Task: estimate the r2SCAN+rVV10 result for monoclinic Rb3KU2Te6 (C2/m, no. 12).
Answer: mean atomic volume 40 A^3/atom

Task: estimate the r²SCAN result for tetragonal Cs3TcH8 (I-42m, no. 121).
Answer: mean atomic volume 17 A^3/atom

Task: estimate the r2SCAN+rVV10 result for hexagonal Cs2K3NiAs2 (P63/mmc, no. 194).
Answer: mean atomic volume 36 A^3/atom

Task: estimate the r²SCAN result for tetragonal Ti2Co4GaAl (P4/mmm, no. 123).
Answer: mean atomic volume 12 A^3/atom

Q: What does r²SCAN give for tetragonal Ti4Fe (I4/m, no. 87)?
A: The mean atomic volume is 16 A^3/atom.

Q: What does r²SCAN give for tetragonal VNi12Sb3 (P4/mmm, no. 123)?
A: The mean atomic volume is 12 A^3/atom.

Q: What does r²SCAN give for TiNi2Pt9 (P4/mmm)?
A: The mean atomic volume is 15 A^3/atom.

Q: What does r2SCAN+rVV10 give for tetragonal AgSn3Se4 (I4/mmm, no. 139)?
A: The mean atomic volume is 25 A^3/atom.

Task: estimate the r²SCAN result for monoclinic Rb2K4Zn2O5 (C2/m, no. 12).
Answer: mean atomic volume 20 A^3/atom

Q: What does r²SCAN give for tetragonal Ba2SeO5 (I4mm, no. 107)?
A: The mean atomic volume is 17 A^3/atom.

Task: estimate the r2SCAN+rVV10 result for K2Sb2Te3S (P1).
Answer: mean atomic volume 35 A^3/atom

Task: estimate the r2SCAN+rVV10 result for triclinic NaLaP2Se6 (P-1, no. 2).
Answer: mean atomic volume 26 A^3/atom

Task: estimate the r2SCAN+U+rVV10 result for trigonal RbAgMnBr6 (P312, no. 149).
Answer: mean atomic volume 34 A^3/atom

Q: What does r2SCAN+rVV10 give for monoclinic LaZrTe3 (C2/m, no. 12)?
A: The mean atomic volume is 31 A^3/atom.

Task: estimate the r2SCAN+rVV10 result for monoclinic Tl2SrUS4 (P2/m, no. 10).
Answer: mean atomic volume 28 A^3/atom

Q: What does r2SCAN+U give for V6O13 (C2/m)?
A: The mean atomic volume is 11 A^3/atom.
Experiment gives it a volume of 11.49 Å³/atom (diffraction).

Q: What does r2SCAN+U give for cubic Cu3Ni4NbO12 (Im-3, no. 204)?
A: The mean atomic volume is 9 A^3/atom.

Task: estimate the r²SCAN result for MoCrNi6 (Fmmm).
Answer: mean atomic volume 11 A^3/atom

Q: What does r²SCAN give for orthorhombic Ba3Ag3Au2 (Cmcm, no. 63)?
A: The mean atomic volume is 31 A^3/atom.

Task: estimate the r²SCAN result for monoclinic Li4PN3 (Cc, no. 9).
Answer: mean atomic volume 10 A^3/atom

Task: estimate the r2SCAN+rVV10 result for C10H8CoN2S2 (C2/c).
Answer: mean atomic volume 12 A^3/atom
When it is measured, the volume is 13.15 Å³/atom (298 K, diffraction).

Task: estimate the r2SCAN+rVV10 result for RbK3U2Te6 (C2/m).
Answer: mean atomic volume 38 A^3/atom

Task: estimate the r²SCAN result for monoclinic Ca3Mg2In4 (C2/m, no. 12).
Answer: mean atomic volume 27 A^3/atom

Task: estimate the r2SCAN+rVV10 result for triclinic C12H12N4O2S (P-1, no. 2).
Answer: mean atomic volume 9 A^3/atom